compound; space group; system; functional; remark; result; expt.
spinel cobalt ferrite; -; -; r²SCAN; -; volume 10.5 A^3/atom; -
Sc3MgN; Pm-3m; (110) surface; r²SCAN; -; surface energy 1.83 J/m²; -
BeZnPb2As4; I-4, no. 82; -; r²SCAN; -; "phonon MFP at 50% of cumulative κ_L at 300 K from the Boltzmann transport equation with r2SCAN 230.8 nm; four-phonon scattering rate of heat-carrying phonons normalized to their total rate at 300 K (Boltzmann equation, r2SCAN functional) 10.7 %"; -
Pd2GaSb; P21/m; no spin; r²SCAN; -; volume 18.0 A^3/atom; -
CdBeS2; I-42d; -; HSE; -; volume 19.0 A^3/atom; -
ZnV4(PO4)6; P-1; -; r2SCAN+U; -; "ρ_calc 3.47 g/cm³; ΔE vs. competing phases 34 meV atom⁻¹"; -
ilmenite-type magnesium metagermanate; R-3, no. 148; temperature: 300, grain: 20; HSE; -; "κ_ph at 300 K along the most thermally conductive direction, from the BTE at the HSE06 level 17.48 W m⁻¹ K⁻¹; average lattice thermal conductivity without isotope scattering at 300 K from the Boltzmann transport equation using HSE06 16.72 W m⁻¹ K⁻¹; relative weight of the four-phonon channel in the scattering of phonons that carry heat, from HSE06-based Boltzmann transport at 300 K 3.2 %; Λ at κ_cum/κ_L = 0.5 (HSE06 phonon BTE, 300 K) 62.7 nm; BTE-calculated a-axis lattice thermal conductivity κ_L at T = 300 K at the HSE06 level 17.48 W m⁻¹ K⁻¹; κ_lat along the b axis at 300 K from the phonon Boltzmann equation in HSE06 17.48 W m⁻¹ K⁻¹"; -
Mg30CdZnO32; P4/mmm, no. 123; -; r2SCANh; -; "high-frequency dielectric constant 3.03; lowest Γ-point optical vibrational wavenumber 142 cm^-1; highest zone-centre vibrational frequency including the LO shift 724 cm^-1"; -
Fe2Ga; Pnma, no. 62; -; r²SCAN; -; magnetization M 1.67 Bohr magnetons per atom; -
D0a NbNi3; -; -; r²SCAN; -; "E_p,mid/E_p,max of the three principal plasma energies 0.96; solar absorptance α_s (flat surface) 40 %; visible light transmission (VLT) at 10 nm film thickness 11.6 %; plasmonic quality factor −ε_1/ε_2 at 555 nm 0.00; R at 555 nm 60 %; polarization-dependent reflectance difference (555 nm) 8 points"; -
Ti5O2; C2/c, no. 15; -; r²SCAN; -; magnetization M 0.00 Bohr magnetons per atom; -
BaMg10Ag2(100) slab; Fmmm, no. 69; -; r²SCAN; -; work function Φ 3.39 eV; -
Ti5Ni3; Cmcm, no. 63; -; r²SCAN; the magnetic order is undecided; magnetization M 0.00 Bohr magnetons per atom; -
Ba3Ni2O6; I4/mmm, no. 139; -; r2SCAN, with independent particles; -; "extinction coefficient k of the film at 365 nm 0.52; Re(ñ) of the film at 365 nm 1.72"; -
Na8Si7O18; R-3m, no. 166; -; HSE; -; calculated E_g (direct) 6.65 eV; -
ScAsS; P4/nmm; (110) surface; r²SCAN; -; work function Φ 4.47 eV; -
Li2MgTiO4; I-4m2, no. 119; -; r2SCAN+rVV10; -; volume 8.8 A^3/atom; -
La3GaO6; Cmc21; -; r²SCAN; -; "κ_lat along the a axis at 300 K from the phonon Boltzmann equation in r2SCAN 3.06 W m⁻¹ K⁻¹; BTE-calculated b-direction phonon thermal conductivity κ_ph at 300 K in r2SCAN 2.51 W m⁻¹ K⁻¹; c-axis κ_lat at 300 K from first-principles Boltzmann transport (r²SCAN) 3.94 W m⁻¹ K⁻¹; phonon MFP at 50% of cumulative κ_L at 300 K from the Boltzmann transport equation with r2SCAN 42.5 nm; Tr(κ_L)/3 of the isotopically pure material at 300 K (BTE, r2SCAN functional) 3.17 W m⁻¹ K⁻¹; four-phonon scattering rate of heat-carrying phonons normalized to their total rate at 300 K (Boltzmann equation, r2SCAN functional) 6.4 %"; -
zircon scandium orthovanadate; -; -; r2SCAN+U; -; volume 11.7 A^3/atom; volume 11.79 Å³/atom (296 K, diffraction)
Rh2ZnH2; I4/mmm, no. 139; -; r²SCAN; -; ΔE_f -0.12 eV/atom; -
YCu2ScTe4; P2/m, no. 10; -; Boltzmann equation in r2SCAN; -; "ratio of coherence conductivity κ_c to total lattice thermal conductivity κ_L at 300 K (BTE with the r2SCAN functional) 10.34 %; r2SCAN Boltzmann-transport lattice thermal conductivity anisotropy (highest/lowest direction) at 300 K 1.75; minimum over directions of the lattice thermal conductivity κ_l at 300 K from r2SCAN Boltzmann transport 1.33 W m⁻¹ K⁻¹; mean relative spectral width of the phonon modes at 300 K from Boltzmann transport theory at the r²SCAN level 4.35 %; avg. lattice thermal conductivity (LTC) at 300 K with the r2SCAN meta-GGA 1.76 W m⁻¹ K⁻¹"; -
RbNa2AsO4; I-42m; -; HSE; -; calculated electronic band gap 5.46 eV; -
K2MnS2; Ibam, no. 72; -; r2SCAN+rVV10; -; magnetization M 0.00 Bohr magnetons per atom; -
cubic perovskite BaNbO3; Pm-3m, no. 221; -; Meep, on r2SCAN; -; "WGP extinction ratio at 365 nm 0.7 dB; transmission of the wire grid at 365 nm 92 %"; -
perovskite yttrium orthochromite; -; temperature: 300, grain: 20, mass of: Y, mass: 20.0; Boltzmann equation in r2SCAN, with Y's mass set to 20; without scattering by spins; "directionally averaged κ_L at 300 K from the r2SCAN phonon BTE with one element's mass altered 13.84 W m⁻¹ K⁻¹; maximum directional κ_L at 300 K from the r2SCAN phonon Boltzmann transport equation with one element's mass modified 14.34 W m⁻¹ K⁻¹; κ_lat along the lowest-conductivity axis (T = 300 K, BTE, r²SCAN, mass of one atomic species changed) 13.36 W m⁻¹ K⁻¹; κ_L,max/κ_L,min at 300 K (r²SCAN, BTE, mass of one element modified) 1.07; direction-averaged κ_L at 300 K without isotope scattering (r2SCAN phonon BTE, modified atomic mass for one element) 13.92 W m⁻¹ K⁻¹; lattice thermal conductivity along the a axis at 300 K from the Boltzmann transport equation in r2SCAN with the atomic mass of one element changed 14.34 W m⁻¹ K⁻¹"; -
Bi2O2(BO3); Cmc21, no. 36; -; r2SCAN, from the optical spectrum; -; intraband plasma frequency 2.19 eV; -
HfZr3N; Pmn21, no. 31; -; r²SCAN; -; calculated electronic band gap 0.00 eV; -
Sr3Ga3N5; P-1, no. 2; -; G0W0 with the Wannier-Mott model (from r2SCAN); with the binding by the Wannier-Mott model; "calculated optical energy gap from BSE on top of G0W0 2.69 eV; lowest zero-momentum exciton energy E_X (G0W0/BSE) 2.69 eV"; -
MgBeSi2P4; I-4; temperature: 900, bands: hse06, doping: 19; r2SCAN's bands fitted to HSE06's (with spin-orbit coupling); -; E_g used (HSE06+SOC, < 0 for band overlap) 1.95 eV; -
NbRhSb; Pnma; -; r²SCAN; -; bulk modulus 180 GPa; -
tritantalum pentanitride; Cmcm, no. 63; -; HSE; -; "κ_ph at 300 K along the most thermally conductive direction, from the BTE at the HSE06 level 17.88 W m⁻¹ K⁻¹; κ_L enhancement of the isotopically pure crystal over natural abundance at 300 K in HSE06 0 %"; -
Ga3AlN4; Pm, no. 6; -; HSE; -; "calculated E_g (direct) 3.69 eV; calculated band gap with SOC 3.69 eV"; "Al0.25Ga0.75N (alloy): optical gap 4.2 eV (film, nanostructure, 10 K, approximate absorption edge, waveguide layer in GaN quantum dot heterostructure, photoluminescence excitation); Ga3AlN4 (alloy, P63mc): band gap 3.95 eV (film, 106 nm, 300 K, spectroscopic ellipsometry)"